{"compound": "cesium calcium hydride (CsCaH3)", "space_group": "Pm-3m, No. 221", "system": "-1% (111) biaxial strain", "method": "LDA", "lowest optical phonon at the zone centre (negative if imaginary) [cm⁻¹]": 115.8, "mean electronic relative permittivity": 3.875, "long-wavelength refractive index (mean over directions)": 1.969, "birefringence (extraordinary less ordinary index)": -0.003}
{"compound": "Li2AgP", "space_group": "P63/mmc, No. 194", "method": "PBE", "lowest optical phonon at the zone centre (negative if imaginary) [cm⁻¹]": 33.34}
{"compound": "AgInCl4", "space_group": "C2/m, No. 12", "system": "+1.5% (100) biaxial strain", "method": "PBE+D3(BJ)", "lowest optical phonon at the zone centre (negative if imaginary) [cm⁻¹]": 30.96, "mean electronic relative permittivity": 3.583, "long-wavelength refractive index (mean over directions)": 1.893}
{"compound": "Na2TaNbS6", "space_group": "R3, No. 146", "method": "SevenNet-0 (machine-learned potential)", "lowest optical phonon at the zone centre (negative if imaginary) [cm⁻¹]": 57.62}
{"compound": "InGaSeTe", "space_group": "R3m, No. 160", "system": "-3% (0001) biaxial strain", "method": "LDA", "lowest optical phonon at the zone centre (negative if imaginary) [cm⁻¹]": 41.72}
{"compound": "cassiterite (tin dioxide)", "system": "+1.2% (110) biaxial strain", "method": "PBE", "lowest optical phonon at the zone centre (negative if imaginary) [cm⁻¹]": 119.6}
{"compound": "MgCd2ZnS4", "space_group": "P3m1, No. 156", "method": "PBEsol", "lowest optical phonon at the zone centre (negative if imaginary) [cm⁻¹]": 34.30, "mean electronic relative permittivity": 5.613, "long-wavelength refractive index (mean over directions)": 2.369}
{"compound": "HZO (HfZrO4)", "space_group": "P-4m2, No. 115", "system": "at 16 gigapascals", "method": "CHGNet 0.3.0 (machine-learned potential)", "lowest optical phonon at the zone centre (negative if imaginary) [cm⁻¹]": 123.4}
{"compound": "VMoS5", "space_group": "I4mm", "method": "PET-MAD-S 1.6 (machine-learned potential)", "lowest optical phonon at the zone centre (negative if imaginary) [cm⁻¹]": -71.29}
{"compound": "wurtzite CdO", "space_group": "P63mc", "method": "r2SCAN", "lowest optical phonon at the zone centre (negative if imaginary) [cm⁻¹]": 57.83}
{"compound": "InGa3Al2N6", "space_group": "Cm", "method": "MACE-MPA-0 (machine-learned potential)", "lowest optical phonon at the zone centre (negative if imaginary) [cm⁻¹]": 106.0}
{"compound": "lithium iodide (LiI)", "space_group": "P63/mmc, No. 194", "experiment": "LiI (Fm-3m): electronic permittivity = 3.8 (tabulated), refractive index = 1.96 (at 470 nm, Eu-activated)", "method": "PBE", "lowest optical phonon at the zone centre (negative if imaginary) [cm⁻¹]": 53.76, "mean electronic relative permittivity": 4.171, "long-wavelength refractive index (mean over directions)": 2.042, "birefringence (extraordinary less ordinary index)": -0.005}